First-principles data

With LDA, we obtain for In2O2ClBr (Pmm2) a bulk modulus of 39 GPa.
With MACE-MPA-0 (machine-learned potential), we obtain for Fe2GaAs (P21) a bulk modulus of 115 GPa.
With r2SCAN, we obtain for 3C-SiC (F-43m) a bulk modulus of 227 GPa. In the lab, it shows a bulk modulus of 224 GPa (β (cubic)).
With MACE-MPA-0 (machine-learned potential), we obtain for HfTiNb2O8 (C222) a bulk modulus of 135 GPa.
Calculations on SrV2O6 (strontium metavanadate) (Fm-3m) with PET-MAD-S 1.6+D3(BJ) (machine-learned potential) yield a bulk modulus of 209 GPa.
Calculations on ordered AlAs0.5Sb0.5 (P4/mmm) with r2SCAN yield a bulk modulus of 76 GPa.
Calculations on ordered Hf0.5Ti0.5Ge (Pmma) with PET-MAD-S 1.6 (machine-learned potential) yield a bulk modulus of 114 GPa.
With PET-MAD-S 1.6 (machine-learned potential), we obtain for Al2NP (P3m1) a bulk modulus of 122 GPa.
With MACE-MPA-0 (machine-learned potential), we obtain for In2GaAlS6 (Cm) a bulk modulus of 57 GPa.
With PBEsol, we obtain for W2Ni (I4/mmm) a bulk modulus of 280 GPa.
Calculations on TaSi7C8 (P3m1) with PET-OMAD-S (machine-learned potential) yield a bulk modulus of 210 GPa.
Calculations on MnFeCoNi (P3m1) with MACE-MPA-0 (machine-learned potential) yield a bulk modulus of 172 GPa.
Calculations on dhcp aluminum with r2SCAN yield a bulk modulus of 92 GPa. Measurements on Al (Fm-3m) find a bulk modulus of 76 GPa (polycrystal, average value).
With PBEsol, we obtain for In2GaP3 (I-4m2) a bulk modulus of 72 GPa.
Calculations on β-cobalt with PBE yield a bulk modulus of 215 GPa. Experimentally, Co (Fm-3m) has a bulk modulus of 182 GPa (300 K).
With rVV10, we obtain for W3MoS8 (P-6m2) a bulk modulus of 59 GPa.
With SevenNet-l3i5 (machine-learned potential), we obtain for Ag3CuNi2Sn2 (P-4m2) (remark: doubtful: it relaxed to a cell whose proportions differ from the given one's by over 8%) a bulk modulus of 116 GPa.
Calculations on SnPbSi6 (R3m) with GFN1-xTB (tight binding) yield a bulk modulus of 46 GPa.
Calculations on HfWC2 (P4/mmm) with PET-MAD-S 1.6 (machine-learned potential) yield a bulk modulus of 295 GPa.
Calculations on CsBi2 (Fd-3m) with PET-OMAD-S (machine-learned potential) yield a bulk modulus of 30 GPa.
With PBE, we obtain for ZnSiN2 (zinc silicon nitride) (P3m1) a bulk modulus of 155 GPa.
Calculations on HfZr2Ti2N5 (R-3m) with PET-MAD-S 1.6 (machine-learned potential) yield a bulk modulus of 223 GPa.
With PET-OMat-S (machine-learned potential), we obtain for Rh2NiCu (Cm) a bulk modulus of 192 GPa.
Calculations on TaRuC2 (P4/mmm) with PBE yield a bulk modulus of 312 GPa.
Calculations on Al3PSb2 (P3m1) (using the Al3AsSb2 cell parameters) with PET-OMat-S (machine-learned potential) yield a bulk modulus of 47 GPa.
Calculations on TaNbC2 (P4/mmm) with optB88-vdW yield a bulk modulus of 311 GPa.
With SevenNet-0 (machine-learned potential), we obtain for Na2CoFeO4 (P-3m1) a bulk modulus of 94 GPa.
Calculations on zinc blende lithium bromide with PBEsol yield a bulk modulus of 21 GPa. Experiment gives LiBr (NaCl structure, Fm-3m) a bulk modulus of 24.27 GPa (Murnaghan fit to 45 kbar, piston displacement compression).
Calculations on chalcopyrite silver gallium selenide with PBEsol yield a bulk modulus of 61 GPa. In the lab, it shows a bulk modulus of 54.8 GPa (chalcopyrite).
Calculations on GaAlAsSb (R3m) with LDA yield a bulk modulus of 64 GPa.
Calculations on TiMoIr3Co3 (P-4m2) with MACE-MPA-0 (machine-learned potential) yield a bulk modulus of 269 GPa.
Calculations on AgNiP (Pnma) with PET-OMat-S (machine-learned potential) yield a bulk modulus of 125 GPa.